First-principles data

Formula, Symmetry, Case, Theory, Result, lab value
orthorhombic Ba2Bi3, Immm, -, DFT-PBEsol, a-axis length 4.767 Å; b-axis length 7.815 Å; c lattice constant 10.08 Å; calculated density 7.975 g/cc; mean nearest-neighbor separation 3.396 Å, "a = 4.819, b = 7.989, c = 9.982 Å (293 K, diffraction, on the paper's own axes)"
YMoGe, P4/nmm, -, DFT-r2SCAN, a-axis length 3.922 Å; c lattice constant 7.760 Å; calculated density 7.165 g/cc; mean nearest-neighbor separation 2.762 Å, -
TiO2-II, Pbcn, -, DFT-r2SCAN, a-axis length 4.546 Å; b-axis length 5.513 Å; c lattice constant 4.894 Å; calculated density 4.325 g/cc; mean nearest-neighbor separation 1.869 Å, "a = 4.531, b = 5.501, c = 4.906 Å (powder, on the paper's own axes), density 4.329 g/cm³ (TiO2 II (α-PbO2 type))"
trigonal Pt3SSe2Te3, P3m1, uniaxially strained by +3% along [1-100], r2SCAN+D3(BJ), a-axis length 3.951 Å; c lattice constant 15.18 Å; calculated density 9.557 g/cc; mean nearest-neighbor separation 2.580 Å; smallest first-neighbour distance of tellurium 2.624 Å; longest Te–neighbour distance in the first coordination sphere 2.662 Å, -
tetragonal BaCaTe2, P4/mmm, -, DFT-r2SCAN, a-axis length 4.792 Å; c lattice constant 6.770 Å; calculated density 4.622 g/cc; mean nearest-neighbor separation 3.385 Å; Ca–neighbour distance averaged over the 6 closest atoms 3.387 Å, -
tetragonal LaY2ZrO, P4/mmm, -, DFT-r2SCAN, a-axis length 4.733 Å; c lattice constant 5.312 Å; calculated density 5.915 g/cc; mean nearest-neighbor separation 2.621 Å, -
trigonal MgCd2O3, P-3m1, +0.75% (0001) biaxial strain, DFT-r2SCAN, a-axis length 3.226 Å; c lattice constant 7.979 Å; calculated density 6.861 g/cc; mean nearest-neighbor separation 2.257 Å; smallest first-neighbour distance of magnesium 2.176 Å; longest Mg–neighbour distance in the first coordination sphere 2.176 Å, -
GeSi7, P-43m, +2.4% uniaxial strain along [111], DFT-r2SCAN, a-axis length 5.495 Å; calculated density 2.695 g/cc; mean nearest-neighbor separation 2.368 Å; smallest first-neighbour distance of silicon 2.363 Å; longest Si–neighbour distance in the first coordination sphere 2.426 Å; average strain perpendicular to the loading direction -0.372 %, -
In4AlGaP2As4, Cm, -1.5% biaxial strain in the (001) plane, DFT-HSE06, a-axis length 21.37 Å; b-axis length 4.107 Å; c lattice constant 7.261 Å; calculated density 5.057 g/cc; mean nearest-neighbor separation 2.491 Å; smallest first-neighbour distance of arsenic 2.427 Å, -
orthorhombic FeCo3B2, Fmm2, -, DFT-r2SCAN, a-axis length 4.138 Å; b-axis length 7.200 Å; c lattice constant 7.040 Å; calculated density 8.052 g/cc; mean nearest-neighbor separation 2.115 Å; Fe–neighbour distance averaged over the 15 closest atoms 2.468 Å, -
GaAs, Cmc21, -, DFT-r2SCAN, a-axis length 3.994 Å; b-axis length 6.917 Å; c lattice constant 6.588 Å; calculated density 5.279 g/cc; mean nearest-neighbor separation 2.451 Å; As–neighbour distance averaged over the 4 closest atoms 2.454 Å, "GaAs (cubic, F-43m): density 5.32 g/cm³ (298 K)"
monoclinic MgZnO2, C2/m, 10 GPa, DFT-r2SCAN, a-axis length 9.781 Å; b-axis length 2.948 Å; c lattice constant 5.101 Å; calculated density 5.580 g/cc; mean nearest-neighbor separation 2.072 Å; smallest first-neighbour distance of zinc 2.093 Å, -
tetragonal Sr2AlO3H, I4mm, +3% (110) biaxial strain, DFT-r2SCAN, a-axis length 3.796 Å; c lattice constant 13.22 Å; calculated density 4.381 g/cc; mean nearest-neighbor separation 2.162 Å; smallest first-neighbour distance of strontium 2.537 Å; longest Sr–neighbour distance in the first coordination sphere 2.780 Å, -
orthorhombic Sn3Si6C, Imm2, 4 GPa, DFT-r2SCAN, a-axis length 3.845 Å; b-axis length 3.874 Å; c lattice constant 27.97 Å; calculated density 4.277 g/cc; mean nearest-neighbor separation 2.309 Å; smallest first-neighbour distance of tin 2.268 Å, -
trigonal Sc2AlN3, P-3m1, -0.5% (0001) biaxial strain, DFT-r2SCAN, a-axis length 3.076 Å; c lattice constant 7.546 Å; calculated density 4.268 g/cc; mean nearest-neighbor separation 2.159 Å; smallest first-neighbour distance of nitrogen 2.102 Å; longest N–neighbour distance in the first coordination sphere 2.215 Å, -
rhombohedral CdGa4Bi4Te, R3m, -1.5% (11-20) biaxial strain, DFT-r2SCAN, a-axis length 4.478 Å; c lattice constant 54.70 Å; calculated density 7.016 g/cc; mean nearest-neighbor separation 2.723 Å; smallest first-neighbour distance of cadmium 2.821 Å; longest Cd–neighbour distance in the first coordination sphere 2.839 Å, -
cubic InSn, Pm-3m, -, DFT-r2SCAN, a-axis length 3.783 Å; calculated density 7.161 g/cc; mean nearest-neighbor separation 3.276 Å, -
trigonal GaAlSeS, P3m1, -3% (0001) biaxial strain, r2SCAN+D3(BJ), a-axis length 3.557 Å; c lattice constant 8.077 Å; calculated density 3.898 g/cc; mean nearest-neighbor separation 2.353 Å; smallest first-neighbour distance of selenium 2.409 Å; longest Se–neighbour distance in the first coordination sphere 2.409 Å, -
monoclinic Nb6Pt3CuNi2, C2/m, 20 GPa, DFT-r2SCAN, a-axis length 9.533 Å; b-axis length 5.355 Å; c lattice constant 6.653 Å; calculated density 12.95 g/cc; mean nearest-neighbor separation 2.670 Å; smallest first-neighbour distance of nickel 2.665 Å, -
orthorhombic CaYC4, Cmmm, -, DFT-r2SCAN, a-axis length 5.284 Å; b-axis length 6.259 Å; c lattice constant 5.281 Å; calculated density 3.366 g/cc; mean nearest-neighbor separation 1.679 Å; smallest first-neighbour distance of yttrium 2.490 Å, -
trigonal TiP2O6F2, P-3m1, +0.75% (0001) biaxial strain, HSE06+D3, a-axis length 5.256 Å; calculated density 2.836 g/cc; mean nearest-neighbor separation 1.549 Å; smallest first-neighbour distance of phosphorus 1.503 Å; longest P–neighbour distance in the first coordination sphere 1.542 Å; lattice strain perpendicular to the (0001) planes -0.823 %, -
monoclinic Mo3Ni2, C2/m, -, DFT-PBEsol, a-axis length 12.42 Å; b-axis length 4.231 Å; c lattice constant 2.574 Å; calculated density 10.15 g/cc; mean nearest-neighbor separation 2.522 Å; interaxial angle β in the conventional cell 101.3 degrees, -
trigonal nickel monoaluminide, P3m1, -, DFT-r2SCAN, a-axis length 2.714 Å; c lattice constant 11.71 Å; calculated density 5.712 g/cc; mean nearest-neighbor separation 2.422 Å, NiAl (Pm-3m): density 5.9 g/cm³ (298 K)
triclinic Y2AlInI8, P-1, -, r2SCAN+rVV10, a-axis length 8.101 Å; b-axis length 8.391 Å; c lattice constant 8.840 Å; calculated density 4.464 g/cc; mean nearest-neighbor separation 3.056 Å, -